HgPdMgLi (1 1 0) (space group No. 216), 9.2 Å film | DFT (PBE) | N(E) within ~0.2 eV of EF 0.454 states/eV per atom
WC-type MoN (space group P-6m2) | DFT (PBE) | V/N 10.2 A^3/atom; vs expt.: MoN (P63mc): volume 10.01 Å³/atom (diffraction)
GaCsS2-mC16 (0 0 1), 16.6 Å film | PBEsol+D3 | VBM depth below vacuum 4.99 eV
TiBrCl (space group P4/nmm) | DFT-LDA | V/N 20.5 A^3/atom
ordered Si1.5Ge0.5C (space group No. 4), P replacing Ge, 1 in 4 | DFT (r2SCAN) | substitutional energy -0.48 eV
β-tin(IV) nitride (0001), 3.4 Å film | BLYP | electron affinity 4.67 eV
Au3Li, (111)-oriented film, about 9 Å thick, with Pd for the outermost Au | vdW-DF-C09 | N(E) within ~0.2 eV of EF 0.345 states/eV per atom
2H-gold (0001), 17.1 Å film | DFT (PBE) | N(E) within ~0.2 eV of EF 0.323 states/eV per atom
TiNbRu2 (space group P4/mmm), Mn substituting for Ru, 1 in 16 | MACE-MPA-0 (machine-learned potential) | substitutional energy -0.01 eV
Hf3N2O3 (space group No. 63) | DFT (PBE) (remark: doubtful: it includes the strain energy of another functional's geometry) | formation energy per atom -2.82 eV atom⁻¹
WMoSeSTe2 (space group P3m1), neutral W-on-Te antisite (site 1 of 4), 36-atom cell, from the pure elements | SevenNet-l3i5 (machine-learned potential) (remark: doubtful: it includes the strain energy of another functional's geometry) | defect formation enthalpy ΔHf 3.51 eV
NbYBe2Si2 (space group No. 164) | DFT (PBE) | lattice parameter a 3.739 Å | cell length c 7.423 Å
FeCo (11-20) (space group No. 187), 3.7 Å film | DFT (PBE) (remark: not the ground state; doubtful) | electron spin polarization in an energy window around EF -62.11 %
Ru5Ni (space group Pmn21), (100) surface, 6.8 Å film | DFT (PBE) | mean nearest-neighbour (NN) spacing 2.525 Å | film thickness measured between the outermost atomic centers 5.255 Å | shortest nearest-neighbor distance 2.464 Å
wurtzite indium(III) phosphide (11-20) (space group No. 186), 6.3 Å film | DFT (r2SCAN) | electron affinity 4.13 eV; vs expt.: InP (F-43m): electron affinity 4.4 eV (approximate value)
TiWSi2 (0 1 0) (space group No. 187), 7.4 Å film | DFT (PBE) | surface energy γ 2.07 J m⁻²
Sn3GeSi2N8 (space group Pm) | DFT (PBE) | lattice parameter a 8.124 Å | lattice parameter b 3.198 Å | cell length c 8.365 Å | theoretical density 5.162 g/cm3 | mean nearest-neighbour (NN) spacing 1.855 Å | lattice angle β of the conventional cell 117.9 deg
Sn2Ru (1 0 1) (space group No. 140), 4.2 Å film | DFT (PBEsol) | E_vac − EF 4.51 eV
Al2Ru4TaTi (11-20) (space group No. 166), 8.6 Å film | PET-OMAD-S (machine-learned potential) | surface energy γ 2.75 J m⁻²
rock-salt ThN (space group Fm-3m), (001) surface, 7.7 Å film | MACE-MPA-0 (machine-learned potential) | surface energy γ 1.11 J m⁻²
Al2CoRu (1 1 0) (space group No. 123), 10.3 Å film | DFT (PBEsol) | computed bandgap energy 0.00 eV
CdI2-type tin(IV) selenide, atomically thin sheet, 1 layer | HSEsol | computed minimum direct band gap 1.770 eV; vs expt.: bulk SnSe2 (P-3m1): smallest direct gap 1.62 eV (optical measurement)
HfS2 (space group P63/mmc), sheet, 4 layers | hybrid DFT (HSE06) | electron affinity 5.93 eV
NaLiTaNbO6 (space group R3) | DFT (PBEsol) | average electron effective mass 1.15 m₀